DFT results

formula  symmetry  system  measured  functional  remark  result
beta-bismuth(I) iodide  -  uniaxial strain ε = +1.5% along [100]  BiI (C2/m): a = 14.359, b = 4.423, c = 10.481 Å (single crystal, 302 K, single-crystal X-ray diffraction, on the paper's own axes)  PBE+D3(BJ)  -  unit-cell edge length a 14.78 Å; b-axis lattice constant 4.354 Å; unit-cell parameter c 10.47 Å; density ρ 7.038 g cm⁻³; ⟨dNN⟩ 3.090 Å; minimum first-shell distance around I 3.114 Å
CsPtNiF5  Imma  -  -  PBE+U  -  unit-cell edge length a 6.739 Å; b-axis lattice constant 7.577 Å; unit-cell parameter c 10.69 Å
ordered W0.75Mo0.25  R-3m  +2% isotropic strain within the (0001) plane  -  r2SCAN  -  unit-cell edge length a 9.140 Å; unit-cell parameter c 2.703 Å; density ρ 16.50 g cm⁻³; ⟨dNN⟩ 2.703 Å; minimum first-shell distance around W 2.703 Å; longest W bond length in the first coordination shell 2.788 Å
Ag3Cu2In  P-6m2  +3% biaxial strain in the (0001) plane  -  PBE  -  unit-cell edge length a 3.055 Å; unit-cell parameter c 13.08 Å; density ρ 8.883 g cm⁻³; ⟨dNN⟩ 2.759 Å; minimum first-shell distance around In 2.776 Å; longest In bond length in the first coordination shell 3.055 Å
Sr2TiMnO6  P4/mmm  pressure: 8 GPa  -  PBEsol  not the ground state  unit-cell edge length a 3.800 Å; unit-cell parameter c 7.546 Å; density ρ 5.699 g cm⁻³; ⟨dNN⟩ 2.032 Å; minimum first-shell distance around Ti 1.900 Å; longest Ti bond length in the first coordination shell 1.931 Å
GST-124  -  nanosheet  -  PBE  -  unit-cell edge length a 4.295 Å; ⟨dNN⟩ 3.007 Å; thickness between the outermost atoms 10.87 Å; minimum first-shell distance around Ge 3.008 Å; longest Ge bond length in the first coordination shell 3.008 Å
iron sesquioxide  R-3c  uniaxial strain ε = -1% along [11-20]  unstrained Fe2O3 (corundum, R-3c): a = 5.035, c = 13.72 Å; unstrained Fe2O3 (hematite, R-3c): density 5.26 g/cm³ (from specific gravity)  PBE  -  unit-cell edge length a 4.799 Å; unit-cell parameter c 13.34 Å; density ρ 6.031 g cm⁻³; ⟨dNN⟩ 1.894 Å; minimum first-shell distance around O 1.891 Å; longest O bond length in the first coordination shell 1.970 Å
TaAs  I41md  +1.6% biaxial strain in the (001) plane  unstrained TaAs (tetragonal I4_1md, I41md): a = 3.433, c = 11.633 Å (80 K, synchrotron powder XRD)  PBEsol  -  unit-cell edge length a 3.487 Å; unit-cell parameter c 11.42 Å; density ρ 12.24 g cm⁻³; ⟨dNN⟩ 2.606 Å; minimum first-shell distance around As 2.606 Å; longest As bond length in the first coordination shell 2.632 Å
Ba2EuCd3O6  P6_322  -  -  PBE+U  -  unit-cell edge length a 6.707 Å; unit-cell parameter c 12.75 Å
PtAgCu2  R-3m  uniaxial strain ε = +1.6% along [0001]  -  PBE  -  unit-cell edge length a 2.757 Å; unit-cell parameter c 53.23 Å; density ρ 12.22 g cm⁻³; ⟨dNN⟩ 2.712 Å; minimum first-shell distance around Pt 2.684 Å; longest Pt bond length in the first coordination shell 2.757 Å
barium diazenide  C2/c  uniaxial strain ε = -2.4% along [100]  BaN2 (C2/c): a = 7.161, b = 4.378, c = 7.219 Å (298 K, powder X-ray diffraction, on the paper's own axes)  r2SCAN  -  unit-cell edge length a 6.993 Å; b-axis lattice constant 4.448 Å; unit-cell parameter c 7.329 Å; density ρ 4.992 g cm⁻³; ⟨dNN⟩ 1.694 Å; minimum first-shell distance around Ba 2.645 Å
ordered Mg0.2Zn0.8O  Cm  -1% isotropic strain within the (100) plane  -  PBE  -  unit-cell edge length a 10.84 Å; b-axis lattice constant 3.244 Å; unit-cell parameter c 7.920 Å; density ρ 4.969 g cm⁻³; ⟨dNN⟩ 1.988 Å; minimum first-shell distance around O 1.974 Å
Ge2SiN4  Imma  -  -  PBEsol  -  unit-cell edge length a 5.687 Å; b-axis lattice constant 5.715 Å; unit-cell parameter c 8.070 Å; density ρ 5.808 g cm⁻³; ⟨dNN⟩ 1.895 Å
MoVS4  P-6m2  -  -  PBE+D3(BJ)  -  unit-cell edge length a 3.143 Å; unit-cell parameter c 11.81 Å; density ρ 4.521 g cm⁻³; ⟨dNN⟩ 2.369 Å
SnBiSbTe4  R3m  -  -  rVV10  -  unit-cell edge length a 4.473 Å; unit-cell parameter c 42.15 Å; density ρ 6.546 g cm⁻³; ⟨dNN⟩ 3.142 Å
WIrO4  Cmmm  uniaxial strain ε = -2.4% along [010]  -  LDA  -  unit-cell edge length a 6.444 Å; b-axis lattice constant 6.469 Å; unit-cell parameter c 3.048 Å; density ρ 11.50 g cm⁻³; ⟨dNN⟩ 1.941 Å; minimum first-shell distance around Ir 1.958 Å
Ta3AlC2 MAX phase  -  -  a = 3.09, c = 19.135 Å (293 K, diffraction), density 12.2 g/cm³ (theoretical density from lattice parameters)  PBEsol  -  unit-cell edge length a 3.078 Å; unit-cell parameter c 19.14 Å; density ρ 12.56 g cm⁻³; ⟨dNN⟩ 2.292 Å
ordered TiCl1.5I1.5  Pm  uniaxial strain ε = +1.5% along [010]  -  PBE+D3(BJ)  -  unit-cell edge length a 6.344 Å; b-axis lattice constant 6.022 Å; unit-cell parameter c 6.953 Å; density ρ 4.066 g cm⁻³; ⟨dNN⟩ 2.541 Å; minimum first-shell distance around I 2.743 Å
RuCo2Ni2Si10  R-3m  +1% isotropic strain within the (0001) plane  -  PBEsol  -  unit-cell edge length a 3.810 Å; unit-cell parameter c 47.44 Å; density ρ 5.155 g cm⁻³; ⟨dNN⟩ 2.301 Å; minimum first-shell distance around Co 2.240 Å; longest Co bond length in the first coordination shell 2.349 Å
HfZrAs2P2  Pm  uniaxial strain ε = -2.4% along [100]  -  PBE  -  unit-cell edge length a 6.517 Å; b-axis lattice constant 3.638 Å; unit-cell parameter c 8.970 Å; density ρ 7.520 g cm⁻³; ⟨dNN⟩ 2.640 Å; minimum first-shell distance around As 2.562 Å
Ni6GeSi2  P-6  pressure: 9 GPa  -  PBEsol  -  unit-cell edge length a 6.372 Å; unit-cell parameter c 2.698 Å; density ρ 8.418 g cm⁻³; ⟨dNN⟩ 2.310 Å; first-shell ⟨d⟩ at the Ni site 2.430 Å
AgSbTi2O6  R3  -  -  PBE  -  unit-cell edge length a 5.209 Å; unit-cell parameter c 17.48 Å; density ρ 5.109 g cm⁻³; ⟨dNN⟩ 1.986 Å
ZnRuP2  R3m  +0.8% isotropic strain within the (0001) plane  -  PBEsol  -  unit-cell edge length a 3.752 Å; unit-cell parameter c 18.27 Å; density ρ 5.109 g cm⁻³; ⟨dNN⟩ 2.262 Å; minimum first-shell distance around Zn 2.321 Å; longest Zn bond length in the first coordination shell 2.402 Å
SnCO4  I-4  +1.2% isotropic strain within the (001) plane  -  PBE  -  unit-cell edge length a 4.900 Å; unit-cell parameter c 6.599 Å; density ρ 4.081 g cm⁻³; ⟨dNN⟩ 1.504 Å; minimum first-shell distance around Sn 2.001 Å; longest Sn bond length in the first coordination shell 2.001 Å